Simulation summary

DFT-PBEsol predicts that ScNiO₃ (R3) (remark: doubtful: the cells may be in different spin or electronic states, so their differences needn't come from the stated change) has a calculated density of 4.948 g cm⁻³, an average nearest-neighbor distance of 1.957 Å, a length of lattice vector a of 5.116 Å, a cell length c of 13.47 Å and a ⟨d_NN⟩ (Sc site, 6-fold coordination) of 2.118 Å. DFT-PBE predicts that ordered Hf₀.₅Zr₀.₅O₂ (P4̄m2) (-1.6% uniaxial strain along [110]) has an energy relative to the unstrained structure of 3.917 meV/atom and a uniaxial stress (tension positive) of -6.598 GPa. DFT (LDA) gives LiAlZr₂O₆ (P4/mmm) (remark: doubtful) a near-Fermi-level density of states (DOS, window half-width ≈ 0.2 eV) of 0.128 states/eV per atom. Experiment gives FeSb2S4 (berthierite, Pnma) at ambient pressure a density of 4.64 g/cm³. Experiment gives FeSb2S4 (orthorhombic berthierite, Pnma) a = 11.385, b = 3.765, c = 14.147 Å (Pnma setting, powder XRD, on the paper's own axes). DFT-PBEsol gives FeSb₂S₄ (Pnma) (at 6 GPa) (remark: doubtful) a length of lattice vector a of 10.66 Å, a lattice parameter b of 3.556 Å, a cell length c of 12.92 Å, a calculated density of 5.798 g cm⁻³, an average nearest-neighbor distance of 2.306 Å and a d_min(Fe–first shell) of 2.151 Å. WC predicts that rutile TiO2 (P42/mnm) (+1.5% uniaxial strain along [001]) has an energy relative to the unstrained structure of 2.683 meV/atom and a uniaxial stress (tension positive) of 5.523 GPa. DFT (LDA) gives SbFeO₃ (R3m) (+4.5% uniaxial strain along [1-100]) a near-Fermi-level density of states (DOS, window half-width ≈ 0.2 eV) of 0.675 states/eV per atom, a degree of spin polarisation around E_F of -68.75 %, a max. atomic spin moment m_s of 2.179 Bohr magnetons, an energy relative to the unstrained structure of 10.66 meV/atom and a uniaxial stress (tension positive) of 6.782 GPa. DFT-PBE gives TiSi₂O₆ (C222) (-0.8% uniaxial strain along [010]) (remark: without LO-TO splitting) a highest phonon wavenumber at q = 0 (without LO–TO splitting) of 1131 cm-1. DFT-PBEsol gives CsLaSn₂S₆ (P4/mmm) a calculated density of 4.703 g cm⁻³, an average nearest-neighbor distance of 2.691 Å, a length of lattice vector a of 4.939 Å, a cell length c of 10.16 Å and a ⟨d_NN⟩ (Cs site, 4-fold coordination) of 3.492 Å. Experiment gives GdNi (Cmcm) a saturation moment per atom of 3.7 μB (bulk magnetization). DFT-PBE gives GdNi (Cmcm) a magnetic moment of 3.61 Bohr magnetons per atom. DFT-PBEsol predicts that ordered MgS₀.₅Se₀.₅ (P4̄m2) (-1.6% uniaxial strain along [001]) has a length of lattice vector a of 4.126 Å, a cell length c of 5.690 Å, a calculated density of 2.737 g cm⁻³, an average nearest-neighbor distance of 2.484 Å, a d_min(Se–first shell) of 2.551 Å and a distance from Se to its farthest first-shell neighbor of 2.551 Å. DFT (LDA) predicts that rock-salt RbBr (Fm-3m) (at 4 GPa) has an electron effective mass m* of 0.33 m_0. DFT (LDA) gives ordered W₀.₅Mo₀.₅Si₂ (Cmmm) (+3% biaxial strain in the (100) plane, other dimensions held) an energy relative to the unstrained structure of 41.69 meV/atom and a mean in-plane stress σ_∥ (positive = tensile) of 15.65 GPa. SevenNet-0 (machine-learned potential) predicts that TaNbO₅ (Pmm2) has a mean atomic volume of 14.4 Å^3/atom. DFT-PBEsol predicts that Li3In (I4/mmm) (on the lattice of Li3Al) has an average nearest-neighbor distance of 2.837 Å and a ⟨d_NN⟩ (In site, 12-fold coordination) of 2.865 Å. optB88-vdW predicts that Zr2Pt3S2Se8 (P-3m1) (+3.6% uniaxial strain along [11-20]) has a near-Fermi-level density of states (DOS, window half-width ≈ 0.4 eV) of 0.196 states/eV per atom. In the lab, unstrained RbNiCl3 (P63/mmc) shows a volume of 24.74 Å³/atom (diffraction). PET-OMat-S (machine-learned potential) predicts that hexagonal perovskite RbNiCl₃ (-1% biaxial strain in the (0001) plane) has a mean atomic volume of 25.3 Å^3/atom.